DFT results

Crystal; Symmetry; Case; Theory; Remark; Formation energy [eV per atom]; experiment
tetragonal SrGa2S4 (strontium gallium sulfide); I422, no. 97; -; SCAN; -; -1.35; -
orthorhombic WNi2Si3; Pmc21, no. 26; -; WC; doubtful: it includes the strain energy of another functional's geometry; -0.46; -
rhombohedral Co3Cu4; R3, no. 146; -; r²SCAN; doubtful: it includes the strain energy of another functional's geometry; 0.14; -
rhombohedral Ta3Mo4; R-3m, no. 166; -; SCAN+rVV10; doubtful: it includes the strain energy of another functional's geometry; -0.20; -
MoIr6Ga; P4/mmm; -; r2SCAN+D3(BJ); -; -0.30; -
monoclinic LaLuW3O12; Cc, no. 9; -; PBEsol; -; -2.67; -
tetragonal TiNbC2; P4/mmm, no. 123; -; optB88-vdW; doubtful: it includes the strain energy of another functional's geometry; -0.84; -
Nb5Ga3; I4/mcm; -; r2SCAN+SOC; doubtful: it includes the strain energy of another functional's geometry; -0.41; formation enthalpy -212 kJ/mol (powder, high-temperature direct synthesis calorimetry)
hexagonal K3AgF4; P63/mmc, no. 194; -; PBEsol; -; -2.21; -
MgPbS2; C2/m; -; WC; doubtful: it includes the strain energy of another functional's geometry; -1.04; -
1T-hafnium(IV) selenide; P-3m1, no. 164; atomically thin sheet, 1-layer; rev-vdW-DF2; -; -1.26; -
tetragonal La2Cr4SiGe3C2; I4mm, no. 107; -; MACE-MPA-0 (machine-learned potential); -; -0.39; -